First-principles data

vdW-DF-cx gives α-PbO2-type MgH2 (-2% (001) biaxial strain) a cell volume per atom of 9.9 Å³/atom. Experimentally, unstrained MgH2 (P42/mnm) has a volume of 10.27 Å³/atom (diffraction).
DFT-PBE predicts that Ba2SrF6 (space group No. 164) has a cell volume per atom of 19.6 Å³/atom.